Simulation summary

trigonal Mg$_2$H$_2$O$_3$ (P$\bar{3}$m1, No. 164), -2% uniaxial strain along [11-20]
functional: PET-OMAD-S+D3(BJ) (machine-learned potential)
remark: without LO-TO splitting
ω$_{max}$(Γ): 3745 cm⁻¹

hexagonal YZr$_3$ (P6$_3$/mmc, No. 194)
functional: PBEsol
average DOS within approximately ±0.2 eV of the Fermi level: 0.925 states/eV per atom

tetragonal RbAgH$_3$ (I4/mmm, No. 139)
functional: r²SCAN
elastic-constant Debye temperature T$_D$: 210.6 K

trigonal In$_2$AlNSb$_2$ (P3m1, No. 156), at 4 GPa
functional: LDA
volume per atom: 23.5 Å³/atom

Fr2MoCuI6 (Fm-3m), at 1.5 GPa
functional: BEEF-vdW
remark: not the ground state
net spin moment: 0.30 μB per atom

rhombohedral graphite (C) (R-3m), at 1.5 GPa
functional: r²SCAN+rVV10
volumetric change: -3.006 %

trigonal PdNi$_2$InSb (P3m1, No. 156), at 7.5 GPa
functional: r²SCAN
average DOS within approximately ±0.2 eV of the Fermi level: 0.481 states/eV per atom

tetragonal LiLa$_2$AuO$_2$Te$_2$ (P$\bar{4}$m2, No. 115), -0.75% biaxial strain in the (001) plane
functional: r²SCAN+D3(BJ)
theoretical VBM–CBM gap: 1.52 eV

cubic perovskite strontium ferrate(IV)
functional: BEEF-vdW
net spin moment: 0.70 μB per atom
experimental value: saturation moment per atom 0.7 μB (in a saturating field, 4 K, pulsed-field magnetization along [111])

trigonal GaAl$_3$N$_2$As$_2$ (P3m1, No. 156), on the lattice of GaAl3N2P2
functional: sX-LDA
theoretical VBM–CBM gap: 0.00 eV

orthorhombic ordered W$_{0.75}$Mo$_{0.25}$O$_2$ (Pmm2, No. 25)
functional: r²SCAN+D3(BJ)
volume per atom: 11.4 Å³/atom

orthorhombic Ta$_4$PdPt$_5$ (Amm2, No. 38)
functional: MACE-MPA-0 (machine-learned potential)
volume per atom: 16.3 Å³/atom

cubic PdSn$_2$ (Fm$\bar{3}$m, No. 225)
functional: HSE06
average DOS within approximately ±0.2 eV of the Fermi level: 0.300 states/eV per atom
⟨v$_F$⟩: 12.05 10⁵ m/s

orthorhombic LaAuZn$_2$Ge (Imm2, No. 44)
functional: PET-OMat-S (machine-learned potential)
enthalpy of formation: -0.56 eV/atom

tetragonal CaPdAuGa$_2$ (I$\bar{4}$m2, No. 119)
functional: PBEsol
frequency of the lowest Γ-point optical mode (negative values denote imaginary frequencies): 51.76 cm⁻¹

orthorhombic K$_2$LiI$_2$Br (Immm, No. 71)
functional: r²SCAN
frequency of the lowest Γ-point optical mode (negative values denote imaginary frequencies): -130.8 cm⁻¹
average ε$_∞$: 2.845
directionally averaged long-wavelength refractive index: 1.687

tetragonal Y$_4$AgGa (P4/mmm, No. 123)
functional: rSCAN
average DOS within approximately ±0.2 eV of the Fermi level: 1.200 states/eV per atom

monoclinic TaTi$_2$Mo$_3$Al$_2$ (C2, No. 5)
functional: r²SCAN
average DOS within approximately ±0.2 eV of the Fermi level: 1.049 states/eV per atom

C54 titanium digermanide, -0.5% biaxial strain in the (001) plane
functional: PET-MAD-S 1.6 (machine-learned potential)
remark: without LO-TO splitting
ω$_{max}$(Γ): 306 cm⁻¹

tetragonal FeCo$_3$Ga$_4$ (P4/mmm, No. 123)
functional: PBEsol
enthalpy of formation: -0.29 eV/atom

rhombohedral NbMo$_4$ (R$\bar{3}$m, No. 166)
functional: HSE06
bulk modulus B: 269 GPa

triclinic PdAu$_4$Sn (P$\bar{1}$, No. 2)
functional: r²SCAN
average DOS within approximately ±0.4 eV of the Fermi level: 0.319 states/eV per atom
highest Gamma-point phonon wavenumber of the calculated cell: 142.4 cm⁻¹

rhombohedral Y$_2$LuAlO$_6$ (R$\bar{3}$, No. 148)
functional: r²SCAN0+SOC
theoretical E$_g$ (direct): 6.989 eV

TaVMoRu (P4mm)
functional: LDA
enthalpy of formation: -0.25 eV/atom

Sc4PAsBi2 (P2/m), +5.4% shear strain between [010] and [001]
functional: r²SCAN
remark: without LO-TO splitting
ω$_{max}$(Γ): 290 cm⁻¹

zinc-blende ZnO, +1.6% biaxial strain in the (110) plane, other dimensions held
functional: vdW-DF2
theoretical VBM–CBM gap: 0.52 eV
experimental value: unstrained ZnO (zinc blende, F-43m): band gap 3.27 eV

tetragonal InGa$_2$Sb$_3$ (I$\bar{4}$m2, No. 119)
functional: SCAN+rVV10
volume per atom: 30.4 Å³/atom

rhombohedral ScLiO$_2$ (R$\bar{3}$m, No. 166)
functional: r²SCAN
enthalpy of formation: -3.11 eV/atom

trigonal ordered Mg$_{0.375}$Zn$_{0.625}$S (P3m1, No. 156)
functional: r²SCAN
frequency of the lowest Γ-point optical mode (negative values denote imaginary frequencies): 28.50 cm⁻¹
average lattice thermal conductivity at room temperature: 14.24 W m-1 K-1
300 K lattice thermal conductivity (LTC) transverse to the c axis: 16.65 W m-1 K-1
c-axis phonon thermal conductivity κ$_{ph}$ at room temperature: 9.425 W m-1 K-1
mean κ$_{lat}$ of the monoisotopic crystal at room temperature: 14.84 W m-1 K-1

tetragonal Zr$_2$VZn (P4/mmm, No. 123), on the lattice of Ti2VZn
functional: r²SCAN
phonon contribution to the basal-plane electrical resistivity at room temperature: 48.84 μΩ·cm
ρ$_c$ (phonon-limited, 300 K): 82.22 μΩ·cm
e-ph coupling constant: 1.389
average distance an electron travels between collisions at room temperature: 1.507 nm

orthorhombic TiAl$_2$Si (Cmcm, No. 63)
functional: AM05
volume per atom: 15.2 Å³/atom

cubic HfFe$_4$Au (F$\bar{4}$3m, No. 216)
functional: r²SCAN
frequency of the lowest Γ-point optical mode (negative values denote imaginary frequencies): 112.2 cm⁻¹